At the r2SCAN level, PrNiGe2 [Cmcm] shows a density ρ of 7.61 g/cc and a total DOS at the Fermi energy of 0.431 per eV per atom. According to PBE, Pd4ZnGa2Al [P4/mmm] has a volume per atom of 14.7 Å³ per atom. At the r2SCAN level, Si: the Si(001) surface with 4 Cl added and 2 Si removed, structure 103bd8 shows an energy referenced to the starting point of -0.54 eV. At the PBEsol Born-Oppenheimer dynamics level, the Ga PKA in GaP (ε = −1%) shows a threshold displacement energy of 9.04 eV. At the r²SCAN+rVV10 level, Cs2SnCl4 [Fmm2] shows a volume per atom of 37.1 Å³ per atom. According to r2SCAN, ScWB4 [Immm] has a computed bandgap energy of 0.00 eV. According to r2SCAN, FeCoGeAs [P21/c] has a volume per atom of 13.4 Å³ per atom. According to r²SCAN+rVV10, Ca3La8N9H2 [C2/m] has a density ρ of 5.77 g/cc, an energy above the convex hull of competing phases of 10 meV per atom, a cohesive energy per atom of 5.39 eV per atom and a total DOS at the Fermi energy of 0.16 per eV per atom. According to r2SCAN, ZnS [Pnma] has a volume per atom of 21.2 Å³ per atom. Experiment gives ZnS (16-layer polytype, P63mc) a volume of 19.78 Å³/atom (diffraction). At the r²SCAN+rVV10 level, Zr3Bi2H4 [I4/mmm] shows a density ρ of 8.91 g/cc, an energy above the convex hull of competing phases of 44 meV per atom, a cohesive energy per atom of 4.12 eV per atom and a total DOS at the Fermi energy of 0.20 per eV per atom. At the PBE with harmonic solubility and trapping level, H in Pd with 8 ppm vacancies at 125 °C shows a log10 of the apparent Sieverts constant in mol m⁻³ Pa^(−1/2) of 2.05. At the HSE06 level, CsNa2BO3 [Pmmn] shows a computed Eg^dir of 5.27 eV. At the r²SCAN+rVV10, against HSE06's band edges level, P substituting for S in Ba2GeS4 [P2_1/m] shows a donor energy level below the bottom of the conduction band of 2.03 eV, an EA − EV of 1.46 eV and a deepest defect energy level (above the VBM or below the CBM, whichever is closer) of 1.46 eV. At the r²SCAN+rVV10 level, PaC [Pmm2] shows a density ρ of 11.06 g/cc, an energy above the convex hull of competing phases of 310 meV per atom, a cohesive energy per atom of 7.56 eV per atom and a total DOS at the Fermi energy of 0.79 per eV per atom. At the HSE06 level, PbYF7 [P2_1] shows a computed bandgap energy of 5.16 eV. According to r2SCAN, KHf8Os6Au4 [P4/mmm] has a volume per atom of 20.3 Å³ per atom.